In5Sb3SnTe [P1, triclinic], -2.4% [010] uniaxial strain / HSEsol (remark: doubtful: the gap is so narrow that the bands may be crossed or inverted) / calculated band-gap energy 0.14 eV
tin gold iodide (Sn2AuI7) [P-1, triclinic] / PBEsol / calculated band-gap energy 0.62 eV
intermetallic RuRhInSn [F-43m, cubic] / HSE06 / calculated band-gap energy 0.00 eV
strontium magnesium hydride (Sr2MgH6) [P-3m1, trigonal] / LDA / calculated band-gap energy 2.39 eV
CuLiNaPS4 [I-4, tetragonal], (001)-plane biaxial strain: +1.6% / MGGAC / calculated band-gap energy 2.34 eV
europium boride (EuB2) [I4/mmm, tetragonal], cell parameters taken from EuC2 / HSE06 / calculated band-gap energy 0.00 eV
LaAgGa2Al [Imm2] / HSE06 / calculated band-gap energy 0.00 eV
Ti3NbW2Al2 [I4mm] / SCAN / calculated band-gap energy 0.00 eV
Cu3O2S2Sr [Amm2, orthorhombic] / HSE06 (remark: doubtful: it relaxed to a cell whose proportions differ from the given one's by over 8%) / calculated band-gap energy 0.00 eV
BrHIY [P63mc, hexagonal] / evGW@r2SCAN / calculated band-gap energy 5.53 eV
molybdenum dinitride [P63/mmc, hexagonal], ε = +2.4% along [1-100], all other strain components zero / HSE06 / calculated band-gap energy 1.45 eV
MoSe2 [P-6m2] / revPBE0 / calculated band-gap energy 2.50 eV; vs experimental value: MoSe2 (P-6m2): optical gap = 1.57 eV (film, 1 layer, 300 K, micro-photoluminescence)
intermetallic LiZrPdIn [F-43m, cubic], cell parameters taken from LiTiPdIn / DD-RSH-CAM / calculated band-gap energy 0.84 eV
intermetallic Zr2Co2NiIr [C2/m, monoclinic] / HSE06 / calculated band-gap energy 0.00 eV
Ag2GeSTe2 [Cmc21] / HISS / calculated band-gap energy 0.95 eV
rubidium silver rhodium fluoride (RbAg2RhF6) [R-3, rhombohedral] / HSE06 / calculated band-gap energy 3.81 eV
indium copper sulfide (InCu3S2) [C2/m, monoclinic] / r2SCAN+rVV10 / calculated band-gap energy 0.50 eV
intermetallic Ti2NbV2Fe [C2/m, monoclinic], (100)-plane biaxial strain: -4.5% / HSE06 / calculated band-gap energy 0.00 eV
Mg5SSe3Te [R3m, rhombohedral] / HSE06 / calculated band-gap energy 2.33 eV
Na3SrCa2AsSb2 [Amm2] / r2SCAN / calculated band-gap energy 1.62 eV
magnesium aluminum boride (MgAlB4) [P6/mmm, hexagonal], 2/2 superlattice / LDA / calculated band-gap energy 0.00 eV; vs experimental value: MgAlB4 (phase not stated): band gap = 0 eV (a metal, no gap)
iridium tin telluride (IrSnTe) [P21/c, monoclinic], cell parameters taken from IrSnSe / HSE12 / calculated band-gap energy 0.66 eV
hafnium silver tin nitride (Hf4AgSnN2) [P-6m2, hexagonal] / HISS / calculated band-gap energy 0.00 eV
silver titanium tin carbide (AgTi4SnC2) [P-6m2, hexagonal] / mBEEF / calculated band-gap energy 0.00 eV